| Crystal | Space group | Case | Method | Remark | Result |
|---|---|---|---|---|---|
| Zn5AgCu4 | P4/mmm | pair: Ag Cu | a learned potential, in random cells that it relaxed and DFT didn't | - | MLIP ordering energy (MLIP-relaxed cells, no DFT relaxation) 11 meV atom⁻¹ |
| Ir3Ru4 | P6_3/m | - | r2SCAN | - | atomic volume 14 Å³ per atom |
| Sm2B4O9 | P-1 | - | r2SCAN | 4f moments left out | magnetic moment 0.0 Bohr magnetons per atom |
| GaZn2CuTe4 | I-42m | Pd on the Ga site | the study of a defect (r²SCAN, against HSE06's band edges) | - | defect formation energy at mid-gap under the most favorable growth conditions 1.03 eV |
| Al2PdOs | P4/mmm | (102) face | r2SCAN | - | electron work function 4.9 eV |
| CuLaOSe | P4/nmm | - | an estimate of Ce³⁺'s light (r²SCAN+U ΔSCF and a learned potential's force constants) | - | predicted Stokes shift ΔS of the Ce³⁺ activator 0.25 eV; estimated PL linewidth of each Ce(III) doublet component at T = 300 K 199 meV |
| Al2Sr3As4 | C2/c | - | r2SCAN | - | atomic volume 27 Å³ per atom |
| In3Te2 | R-3m | (01-12) face | r²SCAN+rVV10 | - | E_surf 0.4 J/m^2 |